Relaxed structures from a DFT study of β-Ga2O3 (C2/m) with V on 8.33% of the Ga sites (3.2×10²¹ cm⁻³); periodic array of neutral dopants, site beside 6 O, at the undoped r2SCAN lattice

They can include metastable forms, forms that only their symmetry keeps from distorting, and reference structures, such as a clean host or a free molecule. Many lattices were held, and may come from another functional.

A doped cell (11 Ga, 18 O and 1 V atoms, net moment 2 μB), relaxed in r2SCAN on the undoped crystal's lattice:
30
Lattice="-1.3886 0 5.6408 6.1282 4.5596 0.0024 -6.1282 4.5596 -0.0024" pbc="T T T"
O 2.081 3.04 0.314
O -4.092 4.561 0.357
O 2.036 6.078 0.36
Ga -2.182 7.599 1.029
Ga -2.204 1.521 1.053
Ga -2.204 4.558 1.053
O -0.307 1.516 1.387
O -0.307 4.564 1.387
O -0.29 7.599 1.383
V 0.775 3.04 1.688
Ga -5.428 4.561 1.665
Ga 0.7 6.078 1.667
O -2.577 3.04 2.211
O 3.541 4.549 2.206
O -2.588 6.09 2.203
O -4.945 4.561 3.437
O 1.183 6.078 3.44
O 1.198 3.04 3.479
Ga -2.089 3.04 3.983
Ga 4.046 4.562 3.974
Ga -2.083 6.077 3.972
O -1.083 1.522 4.263
O -1.083 4.558 4.263
O -1.086 7.599 4.262
Ga 0.828 1.512 4.611
Ga 0.828 4.568 4.611
Ga 0.822 7.599 4.595
O -3.426 3.04 5.289
O 2.725 4.573 5.293
O -3.403 6.066 5.291

A doped cell (11 Ga, 18 O and 1 V atoms, net moment 2 μB), relaxed in r2SCAN on the undoped crystal's lattice:
30
Lattice="-1.3886 0 5.6408 6.1282 4.5596 0.0024 -6.1282 4.5596 -0.0024" pbc="T T T"
O 2.027 3.04 0.334
O -4.096 4.557 0.347
O 2.032 6.082 0.35
Ga -2.205 1.526 1.045
Ga -2.205 4.553 1.045
V -2.191 7.599 1.032
O -0.292 1.521 1.381
O -0.292 4.558 1.381
O -0.282 7.599 1.374
Ga 0.707 3.04 1.662
Ga -5.413 4.567 1.662
Ga 0.715 6.072 1.665
O -2.57 3.04 2.204
O 3.55 4.582 2.219
O -2.578 6.057 2.216
O 1.195 3.04 3.434
O -4.958 4.554 3.435
O 1.17 6.085 3.438
Ga -2.092 3.04 3.977
Ga 4.035 4.569 3.984
Ga -2.093 6.07 3.982
O -1.088 1.524 4.264
O -1.088 4.555 4.264
O -1.105 7.599 4.267
Ga 0.817 1.517 4.59
Ga 0.817 4.563 4.59
Ga 0.81 7.599 4.598
O -3.425 3.04 5.286
O 2.702 4.596 5.288
O -3.426 6.044 5.286
